First-principles data

Compound & Symmetry & System & Theory & Volume per atom [Å3/atom] & experiment \\
\hline
zirconium niobium carbide Zr₂NbC₃ & Pnma, No. 62 & - & DFT-r2SCAN & 12.4 & - \\
SrIr2Al5 & Immm & - & DFT-r2SCAN & 19.0 & - \\
TiNbPSe & R3m, No. 160 & spin polarization neglected & DFT-r2SCAN & 17.4 & - \\
Mg25Zn7S32 & P-43m & no spin & r2SCANh & 22.0 & - \\
MnW₇(P₂O₇)₈ & P1̄, No. 2 & - & r2SCAN+U & 13.2 & - \\
cesium copper sulfide CsCu₃S₂ & C2/m, No. 12 & - & DFT-r2SCAN & 19.6 & - \\
Cs2TiS3 & Cmcm & - & DFT-r2SCAN & 31.5 & - \\
KCu7Ga8O16 & C2/m & - & DFT-r2SCAN & 11.2 & - \\
Zr-Bi compound ZrBi & Cmcm, No. 63 & - & r2SCAN+rVV10 & 25.0 & volume 24.80 Å³/atom (293 K, diffraction) \\
yttrium scandium antimonide YSc₂Sb & Cmcm, No. 63 & - & DFT-PBEsol & 24.6 & - \\
La-Al compound La₂Al₇ & P3̄m1, No. 164 & - & DFT-r2SCAN & 21.2 & - \\
Cu₂Ga₂Se₃S & C2, No. 5 & - & HSEsol & 20.6 & - \\
Fe3Pt4Al & Pmmm & - & DFT-r2SCAN & 14.0 & - \\
molybdenum oxide Mo₄O₁₁ & Pmc2₁, No. 26 & - & r2SCAN+U & 15.5 & Mo4O11 (Pna21): volume 15.03 Å³/atom (diffraction) \\
K2Te & Fm-3m & - & r2SCAN+rVV10 & 44.7 & volume 45.15 Å³/atom (diffraction) \\
Ca-Rh-In compound CaRhIn & Pnma, No. 62 & - & r2SCAN+rVV10 & 21.5 & - \\